Simulation summary

According to r2SCAN meta-GGA, CaCu3Mn2Ru2O12 [Pn-3] has a G of 108 GPa and a Young's modulus E of 277 GPa.
According to r2SCANh, InPd8Ca7Te8O48 [P1] has an average volume per atom of 12.7 Å^3/atom.
According to r2SCAN meta-GGA, H_i in Ni7Ti3 [C2/m] has a binding energy of a single interstitial H atom of 0.01 eV, a ΔV_rel(H_i) of 2.3 Å^3 and a change in the cell's net magnetic moment due to a single hydrogen interstitial of 0.00 μ_B.
At the RPBE level, Ir2BaO6(10-11) surface [R3] shows a RPBE-calculated chlorine adsorption energy ΔE_Cl* of -0.68 eV.
According to DFT (PBEsol), the (100) surface of CaMgSi [Pnma] has a WF of 2.11 eV.
At the r2SCAN meta-GGA level, TaBi3O7(010) surface [C222_1] shows an ionization energy of 5.26 eV.
At the HSE06 hybrid DFT level, Ga8P8PoSe31 [P1] shows a calculated bandgap energy of 1.87 eV.
At the r2SCAN meta-GGA level, Mg8V5O16 [P1] shows a net magnetic moment μ of 0.03 μB/atom.
At the r2SCAN+rVV10 level, B1 magnesium selenide shows an average volume per atom of 20.2 Å^3/atom.
At the r2SCAN meta-GGA level, MnCrZr(20-1) surface [Pm] shows a surface energy per unit area of 2.02 J m⁻².
At the r2SCAN meta-GGA level, ordered Mg0.5Zn0.5O [Pmc2_1] shows an enthalpy of formation of -2.25 eV per atom.
According to r2SCAN meta-GGA, SnCdAsP [I2_12_12_1] has a mass density of 5.21 g cm⁻³, an energy relative to competing phases of 4 meV per atom and an E_coh of 2.82 eV per atom.
According to r2SCAN meta-GGA, NaYSe2O8 [I-4] has an enthalpy of formation of -1.67 eV per atom.
According to r2SCAN, harmonic, Si28C3N [I-43m] (element: N) has a r2SCAN rms vibrational amplitude of N per Cartesian direction at 298 K of 0.079 Å.
According to r2SCAN+rVV10, Ba2ZnSe3 [Pnma] has a mass density of 5.42 g cm⁻³, an energy relative to competing phases of -17 meV per atom and an E_coh of 4.26 eV per atom.
At the r2SCAN+U+rVV10 level, Ti2GeO6 [P-31m] shows a mean specific surface energy of the Wulff polyhedron of 0.93 J m⁻², a Wulff area ratio A_{hkl}/A_total for the dominant form of 62 %, a flatness of the Wulff polyhedron of 1.8, a Wulff shape elongation of 1, a degree of sphericity of the equilibrium crystal habit of 0.90 and a 5 nm particle formation energy of -2.645 eV per atom.
According to r2SCAN+rVV10, Sc7SbSe5 [Cmcm] has an average volume per atom of 21.1 Å^3/atom.
At the r2SCAN meta-GGA level, MnP-type iridium monosilicide(001) surface shows a WF of 4.83 eV. Experimentally, IrSi (Pnma) has a work function of 5.08 eV (photoemission in UHV).
At the r2SCAN+rVV10 level, Cu6La3Ba3O14 [Fmm2] shows an enthalpy of formation of -2.19 eV per atom.
According to r2SCAN+rVV10, ordered SnTe0.75S0.25 [P2/c] has a calculated bandgap energy of 0.00 eV.
According to DFT (PBEsol), alpha-gallium(III) oxide has a G of 96 GPa and a Young's modulus E of 251 GPa. Experimentally, Ga2O3 (C2/m) has a shear modulus of 79.9 GPa (single crystal, resonant ultrasound spectroscopy). Experimentally, Ga2O3 (R-3c) has a Young's modulus of 283.4 GPa (film, (0001) face, nanoindentation).
According to r2SCAN meta-GGA, Pd4Fe3 [C2/m] has a maximum on-site magnetic moment of 3.29 μ_B, a saturation magnetisation μ_0M_s of 1.26 T, an unsigned degree of spin polarisation at EF of 54 % and a lowest energy among non-FM spin configurations, referenced to FM of 19 meV per magnetic atom.
At the r2SCAN meta-GGA level, Al36CN36 [Cm] (remark: the magnetic order is undecided) shows a net magnetic moment μ of 0.03 μB/atom.
At the r2SCAN+rVV10 level, MgCu2-type Pt2Ba shows an average volume per atom of 20.9 Å^3/atom.
According to r2SCAN meta-GGA, Ti63Al [Fmm2] has an average volume per atom of 17.3 Å^3/atom.
At the r2SCAN meta-GGA level, Zn3K2S4 [Ibam] shows a calculated bandgap energy of 3.24 eV. In experiments on Zn3K2S4 (P2/c), the band gap is 3.7 eV (powder, diffuse reflectance).
According to r2SCAN meta-GGA, V6LiSe8(010) surface [P1] has a ΔE_H* (r2SCAN) of 0.19 eV.
At the r2SCAN meta-GGA level, Ti5Ir3 [P4/mmm] shows a calculated bandgap energy of 0.00 eV.
According to DFT (PBEsol), Ca3Ir4Ge4 [I-43m] has an average volume per atom of 19.6 Å^3/atom.
At the r2SCAN meta-GGA level, WHf5Ba24O36 [P-3] shows a G of 34 GPa and a Young's modulus E of 89 GPa.
According to HSE06 with spin-orbit coupling where it matters, at 300 K, Sc6TeO12 [R-3] has a conduction-band DOS effective mass from HSE06 of 1.92 m_0.
At the HSE06 hybrid DFT level, CdErCsTe3 [Cmcm] (remark: 4f levels left out) shows a calculated bandgap energy of 2.27 eV.